DFT results

monoclinic C20H8S2 (space group P21/c, monoclinic), pressurized to 4 GPa | rVV10 | cell volume per atom 9.0 Å³ per atom; vs observed: C20H8S2 (P21/c) at ambient pressure: volume 10.75 Å³/atom (173 K, diffraction)
monoclinic Ge3Si2Y2 (space group C2/m, monoclinic) | PET-OMat-S (machine-learned potential) | cell volume per atom 20.2 Å³ per atom
AcFeO6I (space group P312) | PBEsol (remark: doubtful) | cell volume per atom 13.7 Å³ per atom
orthorhombic Co3Si (space group Cmcm, orthorhombic) | PET-OMat-S (machine-learned potential) | cell volume per atom 10.7 Å³ per atom
monoclinic BiO4Ta (space group C2/m, monoclinic) | r2SCAN+D3(BJ) | cell volume per atom 14.2 Å³ per atom; vs observed: BiO4Ta (Pnna): volume 13.72 Å³/atom (diffraction)
AgLiWO4 (space group C2), C2 order | PBEsol | cell volume per atom 13.9 Å³ per atom
orthorhombic Au2Ce2O2STe (space group Imma, orthorhombic) | PBEsol | cell volume per atom 19.1 Å³ per atom
SnZnSSe (space group P63mc) | HSE06 | cell volume per atom 28.4 Å³ per atom
trigonal Au2BiInPt (space group P3m1, trigonal) | HISS | cell volume per atom 24.6 Å³ per atom
hexagonal MoRuSi (space group P-6m2, hexagonal) | OFR2 | cell volume per atom 13.8 Å³ per atom
tetragonal Ag7Ni2 (space group I4/mmm, tetragonal), I4/mmm starting geometry | EAM (force field) | cell volume per atom 16.0 Å³ per atom
MnFe5Al4 (space group P4/mmm) | r²SCAN (remark: doubtful) | cell volume per atom 12.1 Å³ per atom
rhombohedral AuCu3Sn6 (space group R-3m, rhombohedral) | r2SCAN+rVV10 | cell volume per atom 21.2 Å³ per atom
Pb3SSe2 (space group P-3m1), +0.75% biaxial strain in the (0001) plane | r²SCAN | cell volume per atom 28.7 Å³ per atom
monoclinic Cr3Pt7 (space group C2/m, monoclinic) | PBEsol | cell volume per atom 14.3 Å³ per atom
tetragonal CoMgRhZr (space group P-42m, tetragonal) | MACE-MPA-0 (machine-learned potential) | cell volume per atom 15.8 Å³ per atom
trigonal Ga3Ge2O14Sr3Ta (space group P321, trigonal), +2% (0001) biaxial strain | r2SCAN+D3(BJ) | cell volume per atom 13.8 Å³ per atom
TaNb2S3Se3 (space group P3m1) | rev-vdW-DF2 | cell volume per atom 20.3 Å³ per atom
PtCo2CuAl4 (space group R-3m) | PBEsol | cell volume per atom 12.4 Å³ per atom
monoclinic BaGeNa2SSe3 (space group Cm, monoclinic) | r²SCAN | cell volume per atom 26.8 Å³ per atom
tetragonal Hg2Mg3S4Se (space group I-4m2, tetragonal) | PBEsol | cell volume per atom 24.3 Å³ per atom
COTe (space group R3m), at 2 GPa | rVV10 | cell volume per atom 22.5 Å³ per atom
triclinic C17H13F3O5S (space group P-1, triclinic), pressurized to 0.5 GPa | CHGNet 0.3.0+D3(BJ) (machine-learned potential) | cell volume per atom 9.2 Å³ per atom; vs observed: C17H13F3O5S (P-1) at ambient pressure: volume 10.85 Å³/atom (273 K, diffraction)
tetragonal Br5ClCs2Sn (space group I4mm, tetragonal) | TPSSh | cell volume per atom 39.2 Å³ per atom
orthorhombic Cu3Mo2Pt6W (space group Cmmm, orthorhombic) | PET-OMat-S (machine-learned potential) | cell volume per atom 14.6 Å³ per atom
cubic Cu7LuO12 (space group Im-3, cubic) | SG4 | cell volume per atom 9.4 Å³ per atom
rhombohedral Pb5Se6 (space group R-3m, rhombohedral) | rev-vdW-DF2 | cell volume per atom 28.7 Å³ per atom
tetragonal BaCu2O2 (space group I41/amd, tetragonal), +1% [001] uniaxial strain | rigid-ion Morse (force field) (remark: doubtful: it relaxed to a cell whose proportions differ from the given one's by over 8%) | cell volume per atom 16.1 Å³ per atom; vs observed: unstrained BaCu2O2 (I41/amd): volume 16.48 Å³/atom (diffraction)
rhombohedral BGaIr3 (space group R-3m, rhombohedral) | MACE-MPA-0 (machine-learned potential) | cell volume per atom 13.9 Å³ per atom
trigonal Cd2MgS6Zn3 (space group P3m1, trigonal) | PET-OMAD-S+D3(BJ) (machine-learned potential) | cell volume per atom 20.9 Å³ per atom
tetragonal C2Ca (space group I4/mmm, tetragonal), -3.6% (110) biaxial strain | PET-OMAD-S (machine-learned potential) | cell volume per atom 14.5 Å³ per atom; vs observed: unstrained C2Ca (P-1): volume 16.32 Å³/atom (diffraction)
tetragonal CrIr6Mo (space group P4/mmm, tetragonal) | PBEsol | cell volume per atom 13.9 Å³ per atom